First-principles data

r²SCAN+rVV10 predicts that ReTe2Cl12 [P-1] has a lattice constant a of 6.455 Å, a lattice constant b of 6.907 Å, a lattice constant c of 10.56 Å, a density of 3.587 g/cm³, a mean distance to the nearest neighbour of 2.345 Å and a shortest distance from Re to its first shell of neighbours of 2.356 Å.

SevenNet-0 (machine-learned potential) predicts that La2 Ni9 Sc1 [R-3m, rhombohedral] has a formation energy of -0.33 eV per atom.

TPSS gives Cs1 F6 Li1 Zr1 [P-31c, trigonal] (remark: doubtful: it includes the strain energy of another functional's geometry) an energy relative to the P312 order of -0.145 meV/atom.

PBEsol predicts that Ni3 Pt1 Y4 [P4/mmm, tetragonal] (lattice fixed to that of Y4Rh3Pt) has a density of states within about 0.2 eV of the Fermi level of 0.659 states/eV per atom.

r²SCAN predicts that Au1 Ba2 In7 [P-4m2, tetragonal] (remark: doubtful) has a density of states within about 0.2 eV of the Fermi level of 0.338 states/eV per atom.

PET-OMat-S (machine-learned potential) gives Au3 Cu3 In5 Pd1 [P3m1, trigonal] a lowest optical phonon at the zone centre (negative if imaginary) of -26.13 cm⁻¹.

HSE06 gives alpha-cristobalite GeO2 [P41212, tetragonal] ([100] axis strained by +2%, remaining dimensions unchanged) a mean distance to the nearest neighbour of 1.735 Å, a shortest distance from Ge to its first shell of neighbours of 1.735 Å and a longest distance from Ge to its first shell of neighbours of 1.739 Å.

PBEsol predicts that Na2 Ni1 O2 [Immm, orthorhombic] (ε_biax = -1.5% in the (100) plane, all other strains zero) has a calculated smallest direct gap of 1.085 eV.

LDA gives CdI3 [C2] (remark: doubtful: it relaxed to a cell whose proportions differ from the given one's by over 8%) a hole mass (harmonic mean over directions) of 1.007 m_e.

vdW-DF3-opt1 gives C5H2BrI2N [P21/c, monoclinic] a volume of 17.4 Å³ per atom. Experimentally, C5H2BrI2N (P21/c) has a volume of 18.93 Å³/atom (299 K, diffraction).

AM05 predicts that Cd2 S1 Se2 Sn1 [P-3m1, trigonal] has a density of states within about 0.2 eV of the Fermi level of 0.093 states/eV per atom.

GFN1-xTB (tight binding) predicts that Ag1 Au1 Br2 Cu1 I2 [Aem2, orthorhombic] (remark: doubtful: it relaxed to a cell whose proportions differ from the given one's by over 8%) has a density of states within about 0.4 eV of the Fermi level of 1.495 states/eV per atom, a shear modulus (Hill average) of 6.64 GPa, a Young's modulus (Hill average) of 17.64 GPa, a highest zone-centre vibration of the computed cell of 194.8 cm⁻¹, an energy relative to the C2 order of 2.276 meV/atom and a Poisson's ratio (Hill average) of 0.328.